DFT results

| compound | space group | system | theory | remark | result | experimental value |
|---|---|---|---|---|---|---|
| Pd2Se3S | P2_1 | +0.75% biaxial strain parallel to (001) | rev-vdW-DF2 | - | longest Se bond length in the first coordination shell 2.516 Å; εzz (z normal to the (001) plane) -1.710 % | - |
| AlIn2GaS6 | R3 | - | GGA-PBEsol | - | cell volume per atom 20 Å³/atom | - |
| Cr2SeTe | Pmn2_1 | +1.6% uniaxial deformation along [100] | GGA-PBEsol | - | length of lattice vector a 3.865 Å; length of lattice vector b 6.145 Å; unit cell dimension c 6.516 Å; crystallographic density Dx 6.664 g/cc; nearest-neighbor distance averaged over all atoms 2.629 Å; minimum distance from Se to its nearest neighbors 2.588 Å | - |
| GeTe | P6_3/mmc | - | PET-OMat-S (machine-learned potential) | - | cell volume per atom 28 Å³/atom | GeTe (Fm-3m): volume 27.16 Å³/atom (diffraction) |
| MoHfN2 | P4/mmm | - | LDA | - | electronic density of states near the Fermi level (within about 0.2 eV) 0.613 states/eV per atom; average electron speed at the Fermi level 5.188 10⁵ m/s | - |
| GeSi2C3 | I-4m2 | on the lattice of PbSi2C3 | GGA-PBEsol | - | softest optical mode frequency at q = 0 (negative if unstable) 220.5 1/cm | - |
| InGa5Al2N8 | I-4m2 | +1% biaxial strain in the (001) plane | MACE-MPA-0+D3(BJ) (machine-learned potential) | - | E_strained − E_unstrained 1.437 meV atom⁻¹; avg. in-plane stress (+ = tension) 2.025 GPa | - |
| TaSSe | P-6m2 | - | GGA-PBEsol | - | electronic density of states near the Fermi level (within about 0.2 eV) 0.790 states/eV per atom | - |
| VBeN2 | P6_3/mmc | keeping the BeMnN2 lattice | GGA-PBEsol | - | nearest-neighbor distance averaged over all atoms 1.898 Å; average distance from the V site to its 6 nearest neighbors 1.959 Å | - |
| CdPbSTe | Pmm2 | - | GGA-PBEsol | without LO-TO splitting | highest-frequency Γ mode without LO–TO splitting 123 1/cm | - |
| alpha-BiI | C2/m | +1.2% shear strain between [010] and [100] | PBE+D3(BJ) | - | E_strained − E_unstrained 0.305 meV atom⁻¹; σ_shear 0.210 GPa | - |
| Ni8CaSi3 | C2/c | - | GGA-PBE | - | length of lattice vector a 6.310 Å; length of lattice vector b 13.64 Å; unit cell dimension c 7.484 Å; lattice parameter β (conventional cell) 113.5 deg | - |
| Ga4N3Sb | P3m1 | at 0.5 GPa | r2SCAN+rVV10 | - | length of lattice vector a 3.160 Å; unit cell dimension c 14.00 Å; crystallographic density Dx 6.070 g/cc; nearest-neighbor distance averaged over all atoms 2.041 Å; minimum distance from Ga to its nearest neighbors 1.935 Å; longest Ga bond length in the first coordination shell 1.989 Å | - |
| GeSe | - | sheet, on the lattice of GeS | rev-vdW-DF2 | - | directional harmonic mean hole mass ⟨1/mh*⟩⁻¹ 0.137 mₑ | - |
| Mn3CdSe4 | P3m1 | +0.8% biaxial strain parallel to (0001) | r²SCAN | - | max. atomic spin moment ms 4.495 μB | - |
| Sc3AlN4 | P-6m2 | - | GGA-PBEsol | - | shear modulus (VRH average) 75.42 GPa; Young's modulus (Voigt–Reuss–Hill average) 198.0 GPa; VRH Poisson's ratio 0.313; aggregate compressional wave velocity VP 8.706 km/s; speed of sound (shear waves, polycrystal) 4.545 km/s | - |
| GeSi7 | P-4m2 | - | GFN1-xTB (tight binding) | - | elastic tensor component C33 125.6 GPa; elastic tensor component C44 54.89 GPa; VRH Poisson's ratio 0.272; calculated Vickers hardness (empirical relation) 6.746 GPa; aggregate compressional wave velocity VP 7.537 km/s; speed of sound (shear waves, polycrystal) 4.217 km/s | - |
| V2ScN2I | P-6m2 | - | SCAN | - | electronic density of states near the Fermi level (within about 0.2 eV) 0.690 states/eV per atom | - |
| TaSbO5 | Pm | -3% biaxial strain parallel to (001) | GGA-PBEsol | - | cell volume per atom 13 Å³/atom | - |
| AlMo4Se8 | F-43m | - | MACE-MPA-0 (machine-learned potential) | - | cell volume per atom 21 Å³/atom | - |
| TaTiO4 | Cmmm | - | GGA-PBE | - | formation energy from the elements -2.8 eV/atom | - |
| Al4Ni3 | R-3m | +2.25% shear, axes [0001] and [1-100] | GGA-PBE | - | calculated VBM–CBM gap 0.0 eV | - |
| LuLaIr6B4 | P6/mmm | -1.5% uniaxial strain along [0001] | GGA-PBE | doubtful | E_strained − E_unstrained 2.458 meV atom⁻¹ | - |
| HfSnO4 | Cmmm | - | WC | - | cell volume per atom 13 Å³/atom | - |
| Al7NiPt2Ru4 | P4mm | - | MACE-MPA-0 (machine-learned potential) | - | elastic tensor component C44 99.31 GPa; VRH Poisson's ratio 0.295; aggregate compressional wave velocity VP 5.952 km/s; speed of sound (shear waves, polycrystal) 3.211 km/s; Debye temperature (elastic) 446.9 K | - |
| BiGaO4 | P3_121 | - | MACE-MPA-0 (machine-learned potential) | - | cell volume per atom 16 Å³/atom | - |
| Hg3MgS4 | Pm | - | GGA-PBEsol | doubtful: the gap is so narrow that the bands may be inverted | directional harmonic mean hole mass ⟨1/mh*⟩⁻¹ 0.119 mₑ | - |
| Ga7BP8 | Pm | keeping the Ga7BAs8 lattice | GGA-PBEsol | without LO-TO splitting | highest-frequency Γ mode without LO–TO splitting 531 1/cm | - |
| W4SSe7 | Cm | +3% uniaxial deformation along [100] | GFN1-xTB (tight binding) | - | E_strained − E_unstrained 2.904 meV atom⁻¹; uniaxial stress σ (positive in tension) 1.466 GPa | - |
| Al2Mg3N4 | C2/c | -2.25% biaxial strain parallel to (010) | LDA | - | calculated smallest direct gap 2.968 eV | - |
| Ti2HfBa3O9 | Amm2 | - | MACE-MPA-0 (machine-learned potential) | - | formation energy from the elements -3.3 eV/atom | - |
| ZnIn6GeN8 | P3m1 | +1.12% shear strain between [1-100] and [0001] | HSE | - | calculated smallest direct gap 0.578 eV | - |